Calculated properties

| compound | space group | case | experimental value | theory | remark | result |
|---|---|---|---|---|---|---|
| monoclinic Zn₄CdMgO₆ | #8 | uniaxially strained by -0.8% along [010] | - | SevenNet-l3i5+D3(BJ) (machine-learned potential) | - | energy relative to the unstrained cell 0.249 meV/atom; uniaxial stress, positive in tension -0.783 GPa |
| LuTeF | R-3m | - | - | r²SCAN | - | computed smallest direct gap 1.182 eV |
| tetragonal niobium monophosphide (NbP) | #109 | - | highest zone-centre phonon = 391 cm⁻¹ (single crystal, Raman at room temperature) | GGA-PBEsol | without LO-TO splitting | highest zone-center phonon frequency 391 cm⁻¹ |
| monoclinic V₄Pb₃Ba₃S₁₆ | #12 | - | - | GGA-PBEsol | doubtful | hole mass (harmonic mean over directions) 1.471 m_e |
| orthorhombic Sn₃SiO₈ | #65 | Pmmm configuration, 50% heteroatomic pairs | - | MACE-MPA-0+D3(BJ) (machine-learned potential) | - | volume 11 Å³ per atom |
| trigonal SnSi₃C₄ | #156 | - | - | GGA-PBE | - | volume 12 Å³ per atom |
| monoclinic Ni₃Pt₂Fe₅ | #10 | - | - | PET-OMat-S (machine-learned potential) | - | volume 12 Å³ per atom |
| rock-salt TiN | Fm-3m | - | shear modulus = 173 GPa (Brillouin scattering), Young's modulus = 440 GPa, C11 = 625 GPa (cubic), C12 = 165 GPa (cubic) | LDA | - | density of states within about 0.2 eV of the Fermi level 0.386 states/eV per atom; mean Fermi velocity 7.556 10⁵ m/s; shear modulus (Hill average) 212.7 GPa; Young's modulus (Hill average) 524.0 GPa; elastic constant C11 692.6 GPa; elastic constant C12 142.0 GPa |
| orthorhombic tridymite (silicon(IV) oxide) | #20 | biaxial ε_∥ = -1%, (001) plane | unstrained SiO2 (phase not stated): band gap = 9.0 eV (300 K) | GGA-PBEsol | - | computed band gap 5.6 eV |
| plattnerite (plumbic oxide) | - | uniaxially strained by -0.8% along [110] | unstrained PbO2 (P42/mnm): highest zone-centre phonon = 653 cm⁻¹ (Raman) | GGA-PBE | without LO-TO splitting | highest zone-center phonon frequency 587 cm⁻¹ |
| tetragonal Mo₂WReO₁₂ | #107 | - | - | GGA-PBEsol | - | density of states within about 0.4 eV of the Fermi level 0.139 states/eV per atom |
| Ag | Fm-3m | +3.6% uniaxial strain along [110] | - | SCC-DFTB (tight binding) | - | energy relative to the unstrained cell 3.367 meV/atom; uniaxial stress, positive in tension 1.552 GPa |
| LiMnO2 | Fddd | -2.25% biaxial strain in the (001) plane | - | GGA-PBEsol | doubtful | mean electron effective mass 1.75 electron masses |
| rhombohedral CdPbTe₂ | #160 | - | - | LDA | - | hole mass (harmonic mean over directions) 0.418 m_e |
| rhombohedral RuNiSr₃O₆ | #167 | - | - | PBE+U | - | largest spin moment on one atom 1.760 μB |
| chalcopyrite AISe | - | biaxial ε_∥ = +2%, (001) plane | unstrained AgInSe2 (I-42d): highest zone-centre phonon = 219 cm⁻¹ (single crystal, polarised far-infrared reflectivity at room temperature) | LDA | without LO-TO splitting | highest zone-center phonon frequency 210 cm⁻¹ |
| tetragonal Li₂SbNbO₆ | #123 | - | - | GGA-PBEsol | without LO-TO splitting | highest zone-center phonon frequency 890 cm⁻¹ |
| BaSrHgBi2 | P3m1 | - | - | PET-OMAD-S (machine-learned potential) | - | lowest optical phonon at the zone centre (negative if imaginary) 51.93 cm⁻¹ |
| monoclinic AlGa₂SbAs₂ | #8 | +2% (001) biaxial strain, out-of-plane dimension fixed | - | SCAN | - | mean electron effective mass 0.04 electron masses |
| hexagonal NbMoN₂ | #187 | sheared by +1.12% between the [0001] and [112̄0] axes | - | GGA-PBEsol | - | density of states within about 0.2 eV of the Fermi level 0.440 states/eV per atom; mean Fermi velocity 4.038 10⁵ m/s; energy relative to the unstrained cell 0.415 meV/atom; shear stress 1.274 GPa |
| monoclinic Ga₆PNAs₃Sb | #8 | biaxial ε_∥ = -0.5%, (010) plane | - | MACE-MPA-0 (machine-learned potential) | - | energy relative to the unstrained cell 0.412 meV/atom; mean in-plane stress, positive in tension -0.621 GPa |
| HfPtS4 | P2/m | +1% uniaxial strain along [100] | - | MACE-MPA-0+D3(BJ) (machine-learned potential) | - | energy relative to the unstrained cell 0.325 meV/atom; uniaxial stress, positive in tension 0.515 GPa |
| YInTe2Cl2 | - | sheet, +4.8% biaxial strain in its plane | - | GGA-PBE | - | mean distance to the nearest neighbour 2.710 Å; height between the outermost atoms 3.333 Å; shortest distance from Y to its first shell of neighbours 2.674 Å; longest distance from Y to its first shell of neighbours 3.226 Å |
| AuCuInBi | P3m1 | - | - | PET-OMat-S (machine-learned potential) | - | bulk modulus 70 GPa |